DFT results

1. Zr<sub>3</sub>S<sub>3</sub>Se<sub>2</sub>Te [No. 156]: r2SCAN+D3(BJ) a 3.750 Å, c 18.39 Å, calculated density 4.860 g/cm3, avg. NN distance r<sub>NN</sub> 2.641 Å, shortest Se–X distance (X in the first shell) 2.654 Å, longest Se bond length in the first coordination shell 2.700 Å
2. GaMo<sub>4</sub>Te<sub>4</sub>Se<sub>4</sub> [No. 216]: PBEsol a 10.59 Å, calculated density 7.159 g/cm3, avg. NN distance r<sub>NN</sub> 2.501 Å, shortest Te–X distance (X in the first shell) 2.539 Å, longest Te bond length in the first coordination shell 2.539 Å; vs lab value: a = 10.62 Å (diffraction)